Simulation summary

compound  space group  case  method  volume [Å³/atom]  experiment
triclinic O12Y4Zr3  P-1  -  r2SCAN meta-GGA  13.3  -
cubic zinc oxide  F-43m  NM calculation  r2SCAN meta-GGA  11.8  ZnO (P63mc): volume = 11.90 Å³/atom (298 K, diffraction)
cubic Ba2HfO6Ti  Fm-3m  NM calculation  r²SCANh  13.5  -
orthorhombic GaNO2Zn2  Cmc2_1  -  r2SCAN meta-GGA  11.7  -